Calculated properties

Pb2TiSnO6 (P4/mmm), P4/mmm order with 67% unlike pairs / PBEsol / mass per unit volume 8.808 g/cm³ / mean nearest-neighbor separation 2.139 Å
SC16 gallium(III) arsenide / LDA (remark: doubtful) / mass per unit volume 5.874 g/cm³; vs expt.: GaAs (zincblende, F-43m): density 5.32 g/cm³ (300 K)
fcc magnesium metal / PBEsol / mass per unit volume 1.782 g/cm³ / mean nearest-neighbor separation 3.176 Å / a 4.491 Å / ⟨d⟩ from the Mg site to its 12 NNs 3.176 Å; vs expt.: Mg (P63/mmc): density 1.74 g/cm³ (cast)
ZrSnS3Se (P3m1) / rev-vdW-DF2 / mass per unit volume 4.569 g/cm³ / mean nearest-neighbor separation 2.602 Å / a 3.699 Å / unit cell dimension c 11.81 Å / ⟨d⟩ from the Zr site to its 6 NNs 2.629 Å
Ni8CP (P4/mmm) / PBEsol / mass per unit volume 7.347 g/cm³ / mean nearest-neighbor separation 2.040 Å / a 3.888 Å / unit cell dimension c 7.663 Å / ⟨d⟩ from the P site to its 6 NNs 1.988 Å
GeHfO4 (P21) / PBE / mass per unit volume 3.980 g/cm³ / mean nearest-neighbor separation 1.820 Å / a 6.120 Å / lattice constant b 5.297 Å / unit cell dimension c 8.111 Å / β (conventional cell) 90.03 deg
AgInOSe (Pmm2) / PBE+D3(BJ) / mass per unit volume 5.317 g/cm³ / mean nearest-neighbor separation 2.282 Å / a 3.468 Å / lattice constant b 4.619 Å / unit cell dimension c 6.193 Å / ⟨d⟩ from the In site to its 2 NNs 2.058 Å
SFWO (Fm-3m) / r2SCAN / mass per unit volume 6.802 g/cm³ / mean nearest-neighbor separation 2.118 Å / a 7.931 Å / ⟨d⟩ from the Fe site to its 6 NNs 2.031 Å
CdMg2SeTe2 (P3m1) / PBEsol / mass per unit volume 4.399 g/cm³ / mean nearest-neighbor separation 2.687 Å / a 4.456 Å / unit cell dimension c 10.87 Å / ⟨d⟩ from the Mg site to its 4 NNs 2.701 Å
hafnium(IV) selenide (Pa-3) / PBE+D3(BJ) / mass per unit volume 7.973 g/cm³ / mean nearest-neighbor separation 2.680 Å / a 6.544 Å / minimum distance from Hf to any other atom 2.680 Å; vs expt.: HfSe2 (P-3m1): density 7.46 g/cm³
Na2H2PCl (Amm2) / PBE+D3(BJ) / mass per unit volume 1.812 g/cm³ / mean nearest-neighbor separation 2.065 Å / a 3.535 Å / lattice constant b 4.407 Å / unit cell dimension c 13.46 Å / mean first-shell distance at the Na site 2.697 Å
CaPt5 (P6/mmm) / PBEsol / mass per unit volume 15.77 g/cm³ / mean nearest-neighbor separation 2.731 Å / a 5.320 Å / unit cell dimension c 4.361 Å / mean first-shell distance at the Pt site 2.665 Å; vs expt.: a = 5.322, c = 4.368 Å (Cu5Ca type)
Pt3RhAl4 (R3) / PBE / mass per unit volume 11.22 g/cm³ / mean nearest-neighbor separation 2.582 Å / a 6.936 Å / unit cell dimension c 8.487 Å / ⟨d⟩ from the Rh site to its 7 NNs 2.611 Å
MgCuO2 (Amm2) / PBE / mass per unit volume 4.450 g/cm³ / mean nearest-neighbor separation 2.006 Å / a 4.121 Å / lattice constant b 3.695 Å / unit cell dimension c 5.873 Å / ⟨d⟩ from the Cu site to its 4 NNs 2.013 Å
W2MoS9 (Cmmm) / PBEsol / mass per unit volume 3.817 g/cm³ / mean nearest-neighbor separation 2.320 Å / a 9.032 Å / lattice constant b 15.63 Å / unit cell dimension c 4.635 Å / ⟨d⟩ from the S site to its 2 NNs 2.324 Å
LaNi2SnPb (I4mm) / PBE / mass per unit volume 8.783 g/cm³ / mean nearest-neighbor separation 2.713 Å / a 4.555 Å / unit cell dimension c 10.61 Å / ⟨d⟩ from the Pb site to its 4 NNs 2.602 Å
Fe2Co2Mn (I4mm) / LDA / mass per unit volume 9.755 g/cm³ / mean nearest-neighbor separation 2.374 Å / a 2.386 Å / unit cell dimension c 17.02 Å / ⟨d⟩ from the Mn site to its 12 NNs 2.393 Å
W3MoS8 (Pmm2) / PBE+D3(BJ) / mass per unit volume 7.197 g/cm³ / mean nearest-neighbor separation 2.404 Å / a 3.153 Å / lattice constant b 12.11 Å / unit cell dimension c 5.461 Å / ⟨d⟩ from the S site to its 3 NNs 2.405 Å
CuAu-ordered Ga2PAs / LDA / mass per unit volume 4.910 g/cm³ / mean nearest-neighbor separation 2.366 Å
SnSiO4 (P63mc) / PBE / mass per unit volume 2.559 g/cm³ / mean nearest-neighbor separation 1.671 Å / a 5.786 Å / unit cell dimension c 9.434 Å / ⟨d⟩ from the Sn site to its 4 NNs 1.920 Å
Pb6Hg2S3Se5 (Pm) / r2SCAN / mass per unit volume 7.781 g/cm³ / mean nearest-neighbor separation 2.737 Å / a 7.559 Å / lattice constant b 4.356 Å / unit cell dimension c 14.22 Å / β (conventional cell) 103.3 deg
Na6MnCl8 (Fm-3m), uniaxial strain ∥ [110]: -1.5% / PBEsol / mass per unit volume 2.301 g/cm³ / mean nearest-neighbor separation 2.658 Å / distance from manganese to the closest atom in its first coordination shell 2.523 Å / longest Mn bond length in the first coordination shell 2.527 Å / average lateral strain 0.411 %
NaLaTe2 (R-3m) / PBEsol / mass per unit volume 5.172 g/cm³ / mean nearest-neighbor separation 3.209 Å / a 4.585 Å / unit cell dimension c 22.07 Å / ⟨d⟩ from the Na site to its 6 NNs 3.252 Å
Ag3Zn (Pm-3m) / PBEsol / mass per unit volume 10.10 g/cm³ / mean nearest-neighbor separation 2.828 Å / a 3.999 Å / ⟨d⟩ from the Zn site to its 12 NNs 2.828 Å
monoclinic zirconium oxide / PBEsol / mass per unit volume 5.856 g/cm³ / mean nearest-neighbor separation 2.084 Å / a 5.131 Å / lattice constant b 5.215 Å / unit cell dimension c 5.297 Å / β (conventional cell) 99.58 deg; vs expt.: density 5.68 g/cm³ (α), a = 5.147, b = 5.205, c = 5.319 Å (powder XRD, on the paper's own axes)
InGa7S8 (P3m1) / PBE+D3(BJ) / mass per unit volume 4.015 g/cm³ / mean nearest-neighbor separation 2.379 Å / a 3.638 Å / unit cell dimension c 31.01 Å / ⟨d⟩ from the S site to its 3 NNs 2.379 Å
CdZn3Se4 (Amm2) / PBE / mass per unit volume 5.185 g/cm³ / mean nearest-neighbor separation 2.505 Å / a 4.126 Å / lattice constant b 8.272 Å / unit cell dimension c 11.72 Å / ⟨d⟩ from the Se site to its 4 NNs 2.534 Å
spinel cobalt(II,III) sulfide, uniaxial strain ∥ [001]: -0.8% / PBE / mass per unit volume 5.071 g/cm³ / mean nearest-neighbor separation 2.161 Å / distance from cobalt to the closest atom in its first coordination shell 2.125 Å / longest Co bond length in the first coordination shell 2.257 Å / average lateral strain 0.274 %; vs expt.: unstrained Co3S4 (linnaeite, Fd-3m): density 4.8 g/cm³
Cs2AuAsI6 (Fm-3m) / PBEsol / mass per unit volume 5.641 g/cm³ / mean nearest-neighbor separation 3.110 Å / a 11.52 Å / ⟨d⟩ from the I site to its 2 NNs 2.881 Å
RuV4TaO12 (Cmmm) / PBE / mass per unit volume 5.989 g/cm³ / mean nearest-neighbor separation 1.918 Å / a 6.585 Å / lattice constant b 6.594 Å / unit cell dimension c 8.656 Å / ⟨d⟩ from the Ru site to its 6 NNs 2.021 Å
InGa2BSb4 (P3m1) / PBE / mass per unit volume 5.486 g/cm³ / mean nearest-neighbor separation 2.574 Å / a 4.278 Å / unit cell dimension c 14.36 Å / mean first-shell distance at the Sb site 2.650 Å
rock-salt ZrN (Fm-3m) / PBE / mass per unit volume 7.178 g/cm³ / mean nearest-neighbor separation 2.300 Å / a 4.601 Å / minimum distance from Zr to any other atom 2.300 Å; vs expt.: density 7.32 g/cm³ (theoretical density), a = 4.576 Å (cubic, powder)